- Si$_{17}$N$_{21}$ (C2/m, No. 12): DFT (r2SCAN) computed band gap 2.41 eV
- Ti$_3$K$_5$O$_6$F$_5$ (P2$_1$/m, No. 11), NSP calculation: r2SCAN+rVV10 computed band gap 1.55 eV
- BiCsTe$_4$ (P4/nbm, No. 125): hybrid DFT (HSE06) computed band gap 0.07 eV
- RbSeCN (Cm, No. 8): hybrid DFT (HSE06) computed band gap 4.78 eV
- TiNa$_2$Br$_6$ (P$\bar{3}$1m, No. 162): hybrid DFT (HSE06) computed band gap 2.52 eV
- Cs$_2$GeBrCl$_3$ (Aem2, No. 39): hybrid DFT (HSE06) computed band gap 2.86 eV
- LaSiAsO$_6$ (P312, No. 149): hybrid DFT (HSE06) computed band gap 6.18 eV
- ThCr2Si2-type Ir$_2$YSi$_2$: r2SCAN+rVV10 computed band gap 0.00 eV; vs measured: Ir2YSi2 (P4/nmm): band gap = 0 eV (a metal, no gap)